crystal  symmetry  system  method  remark  result  observed
AuMoN  No. 156  -  DFT (r2SCAN)  -  ρ 13.57 g/cm^3; energy relative to competing phases 44 meV atom⁻¹; cohesive energy 4.93 eV/atom; density of states at the Fermi level 0.33 per eV per atom  -
Cu3ScO6  No. 65  -  r²SCAN+U  -  cell volume per atom 10.2 A^3/atom  -
HfO(NO3)2  P-1  -  r²SCAN+rVV10  -  E_f -1.32 eV/atom  -
KFeS2  No. 15  -  DFT (r2SCAN)  -  ρ 2.64 g/cm^3; cohesive energy 3.90 eV/atom  density 2.66 g/cm³ (X-ray density, X-ray diffraction)
Ni2In-type MnNiGa  -  (0001) surface plane  DFT (r2SCAN)  -  vacuum work function 3.69 eV  -
wurtzite MnO  -  (21-30) surface plane  r²SCAN+U  -  E_surf 1.12 J/m2  -
Y3NiHfN5  C2/m  -  DFT (r2SCAN)  the magnetic order is undecided  maximum local magnetic moment 0.16 Bohr magnetons; saturation magnetic polarisation J_s 0.02 T; absolute DOS spin polarization at E_F 24 %  -
NaSbF6  No. 148  (11-20) surface plane  DFT (r2SCAN)  -  E_surf 0.22 J/m2  -
LuMnCoSi2  P4/nmm  (102) surface  DFT (PBEsol)  -  vacuum work function 3.90 eV  -
CrAgAl2  No. 225  -  DFT (r2SCAN)  -  ρ 5.68 g/cm^3; energy relative to competing phases 158 meV atom⁻¹; cohesive energy 3.39 eV/atom; density of states at the Fermi level 0.37 per eV per atom  -
Ni2TeS  P-6m2  -  r²SCAN+rVV10  -  cell volume per atom 16.5 A^3/atom  -
BaMn3Se4  Cmc21  -  DFT (r2SCAN)  -  E_f -1.27 eV/atom  -
Zr7N  P21/m  no spin  DFT (r2SCAN)  -  cell volume per atom 20.7 A^3/atom  -
ZnScO2  No. 71  -  DFT (r2SCAN)  -  net spin moment 0.00 μ_B/atom  -
Ni3VO5  No. 10  -  r²SCAN+U  -  net spin moment 0.06 μ_B/atom  -
Tm3Y13O24  No. 1  -  hybrid DFT (HSE06)  4f levels left out  theoretical smallest valence-to-conduction band separation at the same k-point 5.62 eV  -
Ti2Mn3Co  R-3m  -  DFT (r2SCAN)  -  maximum local magnetic moment 3.03 Bohr magnetons; saturation magnetic polarisation J_s 1.01 T; absolute DOS spin polarization at E_F 30 %  -
MnNiAs  No. 62  -  DFT (r2SCAN)  -  K_0 125 GPa  -
VS  No. 194  -  DFT (r2SCAN)  -  shear modulus 66 GPa; modulus of elasticity 162 GPa  -
(H3O)Ru3O6(SO4)2  No. 160  -  r²SCAN+rVV10  -  net magnetic moment per magnetic atom with unconstrained spin directions 0.45 Bohr magnetons  -
ScTaO3S  No. 47  -  r²SCAN+rVV10  -  cell volume per atom 13.9 A^3/atom  -
Mn2PN3  Cmc21  -  DFT (r2SCAN)  -  E_f -0.68 eV/atom  -
La2Cu2Tc3O10  P21/c  (100) surface  r²SCAN+U  -  valence band maximum below the vacuum level 5.54 eV  -
LaCo2AlO5  No. 1  -  r²SCAN+U  -  E_f -2.56 eV/atom  -
zircon-type HoCrO4  -  -  r²SCAN+U  4f moments left out  maximum local magnetic moment 0.80 Bohr magnetons; saturation magnetic polarisation J_s 0.15 T; energetic preference for ferromagnetism over the lowest-lying alternative ordering 5 meV per magnetic atom  -
Ni3Pd  No. 194  -  DFT (r2SCAN)  -  maximum local magnetic moment 0.85 Bohr magnetons; saturation magnetic polarisation J_s 0.64 T; absolute DOS spin polarization at E_F 80 %; energetic preference for ferromagnetism over the lowest-lying alternative ordering 35 meV per magnetic atom  Ni0.75Pd0.25 (alloy, Fm-3m): saturation moment per atom 0.59 μB
BeGaSiP3  No. 17  -  r²SCAN+rVV10  -  cell volume per atom 17.8 A^3/atom  -
Mg3HfO5  Pc  -  DFT (r2SCAN)  -  E_f -3.19 eV/atom  -
Ti4FeCoRh4Sn4  P-42m  -  DFT (r2SCAN)  -  cell volume per atom 16.8 A^3/atom  -
Sc2Ir2B  No. 139  -  DFT (r2SCAN)  -  cell volume per atom 15.1 A^3/atom  -
NaBaAlWO6  No. 7  -  a learned potential, on a structure that the potential relaxed and DFT didn't  -  V_MLIP (MLIP-relaxed geometry, not DFT-relaxed) 13.98 A^3/atom; ΔE_f with both energy and relaxation from an ML potential instead of DFT -2.722 eV/atom; MLP-predicted formation energy with respect to competing phases for a structure relaxed by the MLP only, without DFT 167 meV atom⁻¹  -
ReIr2  No. 141  -  DFT (r2SCAN)  -  E_f -0.16 eV/atom  -